Calculated properties

According to vdW-DF-cx, Pb3O2(OH)2 (P-421c) has an E_f of -1.09 eV per atom. At the r2SCAN meta-GGA level, the (0 0 1) surface plane of Ti2TaO2N (Pmm2, orthorhombic) shows a surface energy of 1.82 J m⁻². At the r²SCANh level, Cu12Zn6TiSi5Te12S12 (C2) shows a volume of 22.0 Å³/atom. According to r2SCAN meta-GGA, α-dilithium oxide has a modulus of rigidity of 76 GPa and a Young's modulus of 177 GPa. As measured, it has a Young's modulus of 140 GPa (ceramic). According to rev-vdW-DF2, BiCuSnO2S (P4/nmm, tetragonal) has a calculated density of 7.52 g cm⁻³. At the r2SCAN meta-GGA level, Lu2Ni2Br (P63/mmc) shows an E_f of -0.79 eV per atom. At the r2SCAN meta-GGA level, the (100) surface of Zr3WRe5 (Cmcm) shows a surface energy of 3.00 J m⁻². According to HSE06 hybrid DFT, Mg3Hg4Si3S13 (P-43n, cubic) has a calculated Eg of 1.95 eV. At the r²SCAN+rVV10, against HSE06's band edges level, a Na atom occupying a Mg lattice site in Mg5Bi2Te2 (I-42d, tetragonal) shows an acceptor ionization energy of 0.23 eV and a depth ΔE of the deepest defect level from the closer of Ec and Ev of 0.23 eV. At the the study of a defect (r²SCAN+rVV10, against HSE06's band edges) level, interstitial H in In3Si4S3 (P-3m1, trigonal) shows a defect formation energy for a midgap Fermi level, minimized over the allowed atomic chemical potentials of 1.34 eV. At the r2SCAN meta-GGA level, the (101) surface of NaRhSn (Pnma) (remark: on (101), with the saddle 0.17 eV below the gas) shows a r2SCAN CO2(g) dissociative chemisorption barrier of 0.00 eV. At the r2SCAN meta-GGA level, Rb2MgZn2Si2H10 (C2/c, monoclinic) shows a volume of 15.6 Å³/atom. According to r2SCAN meta-GGA, Ta6AuC4Sb (Pmmn, orthorhombic) has an E_f of -0.55 eV per atom. According to r2SCAN meta-GGA, Ca3Fe2Te2O12 (I4_1/acd, tetragonal) has an E_f of -2.02 eV per atom. At the r2SCAN meta-GGA level, the (1 0 7) surface plane of Ru2Al2Si (I4/mmm, tetragonal) shows a surface energy of 1.76 J m⁻². According to r2SCAN meta-GGA, Ge5Te2S8 (P-4, tetragonal) has a calculated density of 2.57 g cm⁻³, a formation energy ΔEcp relative to the most competing phases of 24 meV/atom and a cohesive energy (E_coh) of 3.48 eV per atom. At the the study of a defect (r²SCAN+rVV10, against HSE06's band edges) level, B on C's site in GeSi4C5 (P63mc) shows a defect formation energy for a midgap Fermi level, minimized over the allowed atomic chemical potentials of 1.39 eV. According to r2SCAN meta-GGA, Ca5Mg4N6 (P2_1/c, monoclinic) has a bulk elastic modulus of 82 GPa. At the r2SCAN meta-GGA level, UCo3B2 (P6/mmm) shows a bulk elastic modulus of 241 GPa. According to r2SCAN meta-GGA, Zr2N (I4_1/amd, tetragonal) has a calculated density of 6.62 g cm⁻³, a formation energy ΔEcp relative to the most competing phases of 5 meV/atom, a cohesive energy (E_coh) of 6.76 eV per atom and a N(EF) of 0.41 per eV per atom. According to r2SCAN meta-GGA, Er4Lu3Pd4 (I4/mmm) has a modulus of rigidity of 34 GPa and a Young's modulus of 89 GPa. According to r2SCAN meta-GGA, TiSn2O6 (Pbcn, orthorhombic) has a modulus of rigidity of 95 GPa and a Young's modulus of 248 GPa. At the DFT (PBEsol) level, YTiGe (P4/nmm, tetragonal) shows a volume of 20.4 Å³/atom. In the lab, it shows a volume of 20.85 Å³/atom (diffraction). At the HSE06 hybrid DFT level, BaBi2Ru8O24 (P21/m) shows a calculated Eg of 1.49 eV. According to r2SCAN meta-GGA, the (1 1 0) surface plane of cubic rubidium hexaiodoplatinate(IV) has a surface energy of 0.10 J m⁻². At the r2SCAN meta-GGA level, the (0001) surface plane of Zr8N9 (P-3m1, trigonal) shows a surface energy of 0.45 J m⁻². According to r²SCAN+rVV10, NaGa5S8 (P-4, tetragonal) has a modulus of rigidity of 21 GPa and a Young's modulus of 54 GPa. At the r2SCAN meta-GGA level, KCuZnTiSe3S (Ama2, orthorhombic) shows a bulk elastic modulus of 22 GPa. According to r2SCAN meta-GGA, HgBeTe2 (P-4m2, tetragonal) has a bulk elastic modulus of 49 GPa. According to r²SCANh, PbY8Ta3O21 (P1) has a magnetic moment per atom of 0.00 μB per atom. At the r²SCAN+rVV10 level, RbNaSr2Ir6Si6 (P4mm, tetragonal) shows an E_f of -0.76 eV per atom. According to RPBE, the (1 0 0) surface plane of rhodium ditelluride (RhTe2) (Pa-3, cubic) has an E_ads(H) from RPBE of -0.05 eV.